With r2SCAN meta-GGA, we obtain for β-strontium cyanamide a unit cell dimension a of 3.975 Å, a c of 15.13 Å, a D_calc of 3.072 g/cc, a mean nearest-neighbour distance of 1.582 Å and an average nearest-neighbor distance around Sr (CN = 6) of 2.632 Å. In the lab, it shows a = 3.973, c = 15.028 Å (293 K, diffraction). Calculations on barium gold germanide (Ba₂Au₃Ge) [Pmm2] with PET-MAD-S 1.6 (machine-learned potential) yield a lowest optical phonon frequency at Γ (imaginary shown as negative) of 45.34 cm^-1.